With HSEsol, we obtain for pyrite-type RuS2 (Pa-3) a volume of 14.3 Å³/atom. Experimentally, it has a volume of 14.72 Å³/atom (diffraction).
With PBEsol, we obtain for C15 HfV2 an energy of formation of 0.03 eV/atom.